1. Co2Si (Pnma): B3LYP (remark: in its own antiferromagnetic order) net moment 0.0 μB/atom
2. rock-salt hafnium(III) nitride (Fm-3m, #225), on the r2SCAN structure: RPA cohesive energy 7.33 eV per atom; vs measured: cohesive energy = 8.03 eV per atom (NaCl type)
3. Nb2CAs MAX phase (P63/mmc): PET-OMat, harmonic, on a structure that the potential relaxed and DFT didn't (remark: without LO-TO splitting) top optical phonon 591 cm-1
4. galena (lead monosulfide) (Fm-3m, #225): PBEsol, at 300 K with vibrations, on the crystal relaxed again in that volume 26 Å³/atom; vs measured: volume = 25.91 Å³/atom (150 K, diffraction)
5. Al4BaSe7 (Pc, #7): r2SCANh energy of formation -1.3 eV/atom
6. beta-HfB2O5: revPBE calculated band gap 4.5 eV
7. A15 V3Ge: BEEF-vdW net moment 0.0 μB/atom
8. 1T-titanium(IV) selenide (P-3m1, #164): vdW-DF-cx lattice constant a 3.491 Å, lattice constant c 5.940 Å; vs measured: a = 3.54 Å